{"compound": "Co2Pd", "space_group": "No. 164", "system": "substitutional Ga impurity at the Co site, 1 in 18", "method": "DFT (LDA)", "lattice constant a [angstrom]": 2.572, "lattice constant c [angstrom]": 6.147, "average of the 12 shortest interatomic distances from the doping site [angstrom]": 2.575, "change in average atomic volume [%]": 0.702}
{"compound": "Pd3Cu", "space_group": "No. 139", "method": "DFT (PBEsol)", "lattice constant a [angstrom]": 3.790, "lattice constant c [angstrom]": 7.708}
{"compound": "GaAl2N3", "space_group": "No. 8", "method": "DFT (PBE)", "lattice constant a [angstrom]": 11.58, "b lattice parameter [angstrom]": 3.158, "lattice constant c [angstrom]": 7.477}
{"compound": "ZnAl2", "space_group": "P-3m1", "system": "Ga substituting for Al, under -3% of biaxial strain in the (0001) plane ({111} on the underlying cubic axes), 25% Ga", "method": "DFT (PBE)", "lattice constant a [angstrom]": 2.741, "lattice constant c [angstrom]": 7.299, "average of the 12 shortest interatomic distances from the doping site [angstrom]": 2.858, "change in average atomic volume [%]": 2.004}
{"compound": "TaNbO5", "space_group": "No. 6", "system": "substitutional W impurity at the Nb site, 1 in 4", "method": "DFT (PBE)", "lattice constant a [angstrom]": 3.856, "b lattice parameter [angstrom]": 3.878, "lattice constant c [angstrom]": 6.847, "average of the 6 shortest interatomic distances from the doping site [angstrom]": 1.960, "change in average atomic volume [%]": -0.472}
{"compound": "D019 MoRh3", "space_group": "No. 194", "method": "DFT (PBE)", "lattice constant a [angstrom]": 5.498, "lattice constant c [angstrom]": 4.367, "theoretical density [g/cc]": 11.76, "mean distance to the closest neighbouring atom [angstrom]": 2.698, "shortest interatomic distance d_min [angstrom]": 2.698, "observed": "a = 5.456, c = 4.35 Å"}
{"compound": "InGaAlSb3", "space_group": "P3m1", "system": "Zn substituting for In, under +1% of biaxial strain in the (0001) plane (on the ordered crystal's own axes), 1 in 4", "method": "DFT (PBE)", "lattice constant a [angstrom]": 4.548, "lattice constant c [angstrom]": 10.88, "average of the 4 shortest interatomic distances from the doping site [angstrom]": 2.681, "change in average atomic volume [%]": -0.694}
{"compound": "Y2PtPdBi2", "space_group": "No. 160", "method": "DFT (PBEsol)", "lattice constant a [angstrom]": 4.692, "lattice constant c [angstrom]": 22.95, "theoretical density [g/cc]": 10.22, "mean distance to the closest neighbouring atom [angstrom]": 2.862, "shortest interatomic distance d_min [angstrom]": 2.853}
{"compound": "MgZnO2", "space_group": "No. 123", "system": "substitutional In impurity at the Mg site, 1 in 8", "method": "DFT (PBEsol)", "lattice constant a [angstrom]": 3.041, "lattice constant c [angstrom]": 4.301, "average of the 6 shortest interatomic distances from the doping site [angstrom]": 2.202, "change in average atomic volume [%]": 4.011}
{"compound": "NbAs (niobium monoarsenide)", "space_group": "No. 109", "system": "substitutional Mo impurity at the Nb site, 25% Mo", "method": "DFT (PBEsol)", "lattice constant a [angstrom]": 3.426, "lattice constant c [angstrom]": 11.43, "average of the 6 shortest interatomic distances from the doping site [angstrom]": 2.582, "change in average atomic volume [%]": -2.111}
{"compound": "Ga4Al2P5As", "space_group": "No. 8", "system": "substitutional Sn impurity at the Ga site (site 1 of 4), 25% Sn", "method": "DFT (PBEsol)", "lattice constant a [angstrom]": 14.52, "b lattice parameter [angstrom]": 3.920, "lattice constant c [angstrom]": 9.445, "average of the 4 shortest interatomic distances from the doping site [angstrom]": 2.571, "change in average atomic volume [%]": 5.088}
{"compound": "Ge4H", "system": "2D sheet", "method": "DFT (PBEsol)", "lattice constant a [angstrom]": 4.021, "vertical height h between the lowest and highest atoms [angstrom]": 13.69}